DFT results

PBEsol predicts that the (0001) surface of corundum-type In2O3 [R-3c] (7.3 Å film) has a surface energy σ of 1.1 J/m2.
PBEsol predicts that the (010) surface plane of orthorhombic Hf2CN [Pmmn] (6.9 Å film) has a work function φ of 3.0 eV.
r2SCAN+SOC predicts that the (110) surface plane of orthorhombic WCuAl4 [Cmme] (6.7 Å film) has a work function φ of 4.3 eV.
PW91 gives monoclinic Ga2Ge2O7 [C2/c] a calculated E_gap of 2.5 eV.
r²SCAN predicts that the (110) surface of zinc-blende SiGe [F-43m] (21.8 Å film, hydrogen-capped) has a conduction band minimum below the vacuum level of 3.5 eV.
LDA gives cubic zinc telluride [F-43m] an isotropic aggregate VP of 3.901 km/s, a polycrystalline transverse sound velocity of 2.100 km/s and an elastic Debye temperature θD of 232.9 K. When it is measured, the longitudinal speed of sound is 3.8 km/s (298 K) and the Debye temperature is 225 K (from low-temperature elastic constants, on a single crystal).
AM05 gives the (100) surface plane of orthorhombic In2GaAs3 [Imm2] (8.4 Å film) (remark: doubtful: it includes the strain energy of another functional's geometry) a surface energy σ of 0.5 J/m2.
PBEsol predicts that the (110) surface plane of tetragonal SrZn2Ag [P4/mmm] (9.7 Å film) has a calculated E_gap of 0.0 eV.
PBEsol gives the (10-10) surface plane of trigonal ZrTi2N3 [P-3m1] (8.0 Å film) a work function φ of 4.1 eV.
PBE gives the (11-20) surface plane of wurtzite indium monophosphide [P6_3mc] (8.4 Å film) a surface energy σ of 0.5 J/m2. As measured, InP (F-43m) has a surface energy of 0.86 J/m² ((110) face, fracture surface energy).
PBE gives Hf substituting for Sc in ScGe2SbTe5 [P3m1] (1 in 4) a calculated maximum gap around the Fermi energy of 0.379 eV and a calculated energy gap between occupied and unoccupied states of 0.000 eV.
r²SCAN gives triclinic Sc8InGaAl2N12 [P-1] a mean Ga–neighbor distance (6 nearest neighbors) of 2.180 angstrom.